Calculated properties

compound & space group & case & observed & method & remark & calculated band gap [eV] \\
\hline
Bi4S3Te3 & Cm & sheet, 2 layers & bulk Bi2Te1.5S1.5 (alloy, R-3m): band gap = 0.2 eV (ARPES at 10-80 K) & HSEsol & - & 0.67 \\
Mg2PCl & P3m1 & (11-20)-oriented surface, film 9.9 angstroms in thickness & - & HSE06@PBE & - & 2.28 \\
wurtzite boron phosphide & - & (10-10)-oriented surface, film 8.3 angstroms in thickness & bulk BP (adamantine, F-43m): band gap = 2.0 eV (300 K) & DFT (PBEsol) & - & 0.61 \\
Nb2O5 (niobium(V) oxide) & Pmmn & (010)-oriented surface, film 12.9 angstroms in thickness & bulk Nb2O5 (amorphous): band gap = 3.4 eV & HSE06@PBE & - & 3.32 \\
ordered BiIn0.5Ga0.5O3 & R3 & - & - & HSE06@PBE & - & 2.78 \\
ordered ZnSe0.2Te0.8 & I-4 & (100)-oriented surface, film 18.9 angstroms in thickness & - & HSE06@PBE & - & 2.01 \\
Cd4HgTe5 & Imm2 & - & Cd4HgTe5 (alloy, F-43m): band gap = 1.05 eV (300 K, optical transmission) & r2SCAN meta-GGA & - & 0.87 \\
InY3PN3 & P4/mmm & - & - & r2SCAN meta-GGA & - & 0.00 \\
ordered Sc0.5Al0.5N & R-3m & (10-10)-oriented surface, film 3.5 angstroms in thickness & - & HSE06 hybrid DFT & - & 2.34 \\
ordered Al0.25In0.75 & Pm-3m & - & - & revPBE & - & 0.00 \\
chalcopyrite SnMgAs2 & I-42d & (110)-oriented surface, film 6.5 angstroms in thickness & - & PBEsol+D3(BJ) & - & 0.49 \\
MoZrSe2Te2 & Pm & two-dimensional structure, 1 layer thick & - & r2SCAN meta-GGA & - & 0.00 \\
alpha-cristobalite silicon dioxide & - & (100)-oriented surface, film 5.0 angstroms in thickness & bulk SiO2 (phase not stated): band gap = 9.0 eV (300 K) & HSE06 hybrid DFT & - & 7.61 \\
HfO2 (hafnia) & - & thin film exposing the (001) face, ~8 Å thick, outermost O replaced by S & - & HSE06 hybrid DFT & - & 2.64 \\
CuNi & P-6m2 & - & - & DFT-LDA & - & 0.00 \\
ordered In0.5Ga0.5S & P3m1 & two-dimensional structure, 3 monolayers & - & r²SCAN+D3(BJ) & - & 1.74 \\
WNbS4 & Cm & - & - & RPBE & - & 0.00 \\
ordered Ge0.5Si0.5O2 & P2_1 & (001)-oriented surface, film 7.0 angstroms in thickness & - & DFT (PBEsol) & - & 2.95 \\
CuPt-ordered GaP0.5As0.5 & - & (11-20)-oriented surface, film 7.8 angstroms in thickness & bulk GaP0.5As0.5 (alloy, F-43m): band gap = 2.0 eV (300 K) & revPBE & - & 1.30 \\
ilmenite-type zinc metastannate & - & - & optical gap = 3.7 eV (at an unstated temperature, by optical absorption) & PBE0@PBE & - & 3.96 \\
β-tin(IV) nitride & - & (0001)-oriented surface, film 8.6 angstroms in thickness & bulk Sn3N4 (γ, spinel, Fd-3m): band gap = 1.55 eV & DFT (PBEsol) & doubtful: the gap is so narrow that the bands may be crossed or inverted & 0.05 \\
rucklidgeite (Bi2PbTe4) & - & - & band gap = 0.23 eV (an indirect gap, at 17 K, by angle-resolved photoemission, on a single crystal) & HSE06 hybrid DFT & - & 0.81 \\
Al2BAs3 & P3m1 & - & - & HSE06@PBE & - & 1.14 \\
WTeS & C2/m & - & - & PBE+D3(BJ) & - & 0.71 \\
cubic boron arsenide & - & - & band gap = 1.83 eV (zincblende, single crystal, UV-Vis transmission) & HSE06@PBE & - & 1.83 \\
antifluorite sodium telluride & - & (111)-oriented surface, film 12.3 angstroms in thickness & - & PBE0@PBE & - & 3.71 \\
InGa3Se4 & Cm & - & - & PBE+D3 & - & 0.58 \\
VGeO4 & Cmmm & (010)-oriented surface, film 6.4 angstroms in thickness & - & DFT (PBE) & doubtful: the gap is so narrow that the bands may be crossed or inverted & 0.12 \\
zinc-blende aluminum nitride & - & (110)-oriented surface, film 9.3 angstroms in thickness & bulk AlN (zincblende, F-43m): band gap = 5.4 eV (0 K) & HSE06@PBE & - & 3.93 \\
defect stannite zinc indium selenide & - & (101)-oriented surface, film 10.2 angstroms in thickness & ZnIn2Se4 (I-42m): band gap = 2.0 eV (film, 295 K, optical absorption) & PBE+D3 & - & 1.10 \\
chalcopyrite ZnSnP2 & I-42d & (110) surface, 8.0 Å film & bulk ZnSnP2 (chalcopyrite, I-42d): band gap = 1.66 eV (at Γ) & DFT (PBE) & - & 0.77 \\
arsenopyrite (iron sulfarsenide) & - & - & band gap = 0.78 eV & DFT-LDA & - & 0.82 \\